PET-OMAD-S (machine-learned potential) gives Mg2Zn3S3Te2 (space group R3m) a volume of 24.1 Å³/atom.
SevenNet-l3i5+D3(BJ) (machine-learned potential) gives Sb3AsS6 (space group P2_1/m) a volume of 23.5 Å³/atom.
PET-OMat-S (machine-learned potential) predicts that Hf2Ni2Au (space group P4/mbm) has a volume of 16.1 Å³/atom.
DFT (r2SCAN) predicts that Ca2MgIn6 (space group P-3m1) has a volume of 26.4 Å³/atom.
hybrid DFT (HSE06) predicts that SrReSi (space group P4/nmm) has a volume of 23.9 Å³/atom.
DFT (PBEsol) gives TiTcCoSn (space group F-43m) a volume of 14.5 Å³/atom.
DFT (PBEsol) predicts that NiVO4 (space group C2/m) (remark: doubtful) has a volume of 10.7 Å³/atom.
DFT (LDA) gives chalcopyrite CuInS2 (space group I-42d) a volume of 20.3 Å³/atom. As measured, it has a volume of 21.22 Å³/atom (diffraction).
SevenNet-0 (machine-learned potential) gives Ni3AuInBi (space group P3m1) a volume of 16.1 Å³/atom.
MACE-MPA-0 (machine-learned potential) gives Ba2Sr2Se3Te (space group Pmmm) a volume of 36.3 Å³/atom.
DFT (r2SCAN) gives HgGeSb2 (space group I-42d) a volume of 31.5 Å³/atom.
DFT (PBEsol) predicts that La5Ag4Cu (space group P4/mmm) has a volume of 25.7 Å³/atom.
rVV10 predicts that Cu2CrS4 (space group I-42m) has a volume of 19.9 Å³/atom.
r2SCAN+D3(BJ) predicts that La6ZnBi2 (space group P-62m) has a volume of 32.4 Å³/atom.
rVV10 gives Ca4H2F2Br3Cl (space group Fmm2) a volume of 19.3 Å³/atom.
DFT (PBEsol) gives LaLu3W6O24 (space group P1) a volume of 13.4 Å³/atom.